DFT results

Crystal	Space group	System	Theory	Remark	Result	lab value
C6H12N2PdS4	No. 2	-	r2SCAN+rVV10	-	hole mass (harmonic mean over directions) 2.770 m_e	-
Ta3Mo5	No. 44	at 8 GPa	optB88-vdW	-	density of states within about 0.2 eV of the Fermi level 0.484 states/eV per atom	-
Al5N2As2Sb	R3m	-	r2SCAN+D3(BJ)	-	density of states within about 0.2 eV of the Fermi level 0.106 states/eV per atom	-
Ta2Co	No. 140	-	r2SCAN	-	volume 15.3 Å³ per atom	volume = 15.49 Å³/atom (diffraction)
GaAlSTeSe	No. 1	-	B3PW91	-	computed band gap 3.17 eV	-
Al2Se3S2	No. 8	+1% axial strain in the [010] direction	HSE06	doubtful: two programs disagree under PBEsol	hole mass (harmonic mean over directions) 1.089 m_e	-
PtNi4In	No. 187	-	PBEsol+DMFT	-	largest lasting moment of a d shell in the paramagnet 0.273 μB; largest instantaneous moment of a d shell 1.034 μB; mass enhancement of the quasiparticles 1.841	-
Sn2STe	No. 38	-	HSE06	doubtful: it includes the strain energy of another functional's geometry	formation energy -0.25 eV per atom	-
Co4NiPt4Cu	No. 8	at 1.5 GPa	r2SCAN	-	net magnetic moment 1.00 μB per atom	-
Fe2Cu3Ge	No. 194	-	SevenNet-0 (machine-learned potential)	-	elastic constant C44 38.23 GPa; Poisson's ratio (Hill average) 0.330; longitudinal speed of sound in a polycrystal 5.030 km/s; transverse speed of sound in a polycrystal 2.533 km/s; elastic Debye temperature 364.0 K	-
V2RhPd	No. 123	-	r2SCAN	-	density of states within about 0.2 eV of the Fermi level 0.921 states/eV per atom; mean Fermi velocity 3.818 10⁵ m/s	-
In3AlO6	No. 146	at 9 GPa	r2SCAN	-	lattice constant a 5.275 Å; lattice constant c 13.77 Å; density 7.016 g/cm³; mean distance to the nearest neighbour 1.963 Å; mean distance from the In site to its 6 nearest neighbours 2.168 Å	-